Calculated properties

Formula & Space group & System & Method & Remark & Result & measured \\
\hline
ZrTa3C4 & Pmmm & - & PET-MAD-S 1.6 (machine-learned potential) & - & VRH shear modulus G 148.0 GPa; Hill-averaged Young's modulus 369.6 GPa; ν$_{H}$ 0.249; polycrystalline P-wave velocity 6.010 km s⁻¹; polycrystalline shear wave velocity 3.475 km s⁻¹; Θ$_{D}$ (elastic) 508.0 K & - \\
NbHf$_{3}$C$_{4}$ & #221 & - & DFT (PBEsol) & - & density ρ 11.81 g/cm3; average nearest-neighbor distance 2.282 Å; lattice constant a 4.565 Å; mean bond length at the Hf site for 6-fold coordination 2.282 Å; mean bond length at the Nb site for 6-fold coordination 2.282 Å & - \\
BiTlS$_{2}$ & #166 & - & DFT (PBE) & - & mean atomic volume 28 A^3/atom & volume = 26.59 Å³/atom (295 K, diffraction) \\
SbI & P63/mmc & - & WC & - & density of states N(E) averaged over approximately E$_{F}$ ± 0.2 eV 0.545 states/eV per atom & - \\
GaInScN$_{3}$ & #156 & - & DFT (PBEsol) & - & lattice constant a 3.163 Å; lattice constant c 7.628 Å; density ρ 6.820 g/cm3; average nearest-neighbor distance 2.204 Å & - \\
AlScYN$_{3}$ & #156 & - & DFT (PBEsol) & - & elastic tensor component C$_{33}$ 428.6 GPa; elastic tensor component C$_{44}$ 124.5 GPa; ν$_{H}$ 0.249; polycrystalline P-wave velocity 8.562 km s⁻¹; polycrystalline shear wave velocity 4.952 km s⁻¹; Θ$_{D}$ (elastic) 730.6 K & - \\
TaMo & Pm-3m & on the lattice of WMo & DFT (r2SCAN) & - & electron-phonon coupling constant λ 0.254; mean free path of electrons at 300 K 18.44 nm & - \\
PtK$_{2}$Br$_{4}$ & #123 & - & LAK & doubtful & hole eff. mass (directional harmonic avg.) 2.352 mₑ & - \\
2H-Si & - & - & rSCAN & - & calculated bandgap 0.5 eV & band gap = 1.2 eV (4-layer polytype, optical transmission) \\
CsCl-type RuHf & - & - & DFT (PBEsol) & - & lattice constant a 3.209 Å; density ρ 14.05 g/cm3; average nearest-neighbor distance 2.779 Å & a = 3.233 Å (diffraction) \\
Al$_{3}$PAs$_{2}$ & #119 & in the Al$_{3}$PSb$_{2}$ lattice & DFT (r2SCAN) & - & hole eff. mass (directional harmonic avg.) 0.230 mₑ & - \\
nitratine (NaNO3) & R-3c & at 7.5 GPa & DFT (r2SCAN) & - & lattice constant a 4.935 Å; lattice constant c 14.73 Å; density ρ 2.725 g/cm3; average nearest-neighbor distance 1.450 Å; minimum first-shell distance around Na 2.239 Å; largest Na–ligand distance in the first coordination shell 2.239 Å & NaNO3 (soda niter (calcite type), R-3c) at ambient pressure: a = 5.07, c = 16.829 Å (298 K, X-ray diffraction); NaNO3 (soda nitre, R-3c) at ambient pressure: density = 2.3 g/cm³ \\